Task: estimate the GGA-PBE result for NiCoTiSi<sub>3</sub> (R3m).
Answer: formation energy -0.52 eV/atom

Task: estimate the optB88-vdW result for zinc-blende InAs (F-43m).
Answer: cell volume per atom 29.5 Å^3/atom
When it is measured, the volume is 27.79 Å³/atom (diffraction).

Q: What does GGA-PBE give for ordered GeS<sub>0.5</sub>Se<sub>0.5</sub> (R-3m)?
A: The unit-cell edge length a is 3.925 Å, the cell parameter along the c axis is 19.21 Å, the ρ is 4.983 g/cm^3 and the mean nearest-neighbour (NN) spacing is 2.755 Å.

Task: estimate the HSE06@PBE result for a sheet of GaTe.
Answer: conduction band minimum below the vacuum level 3.47 eV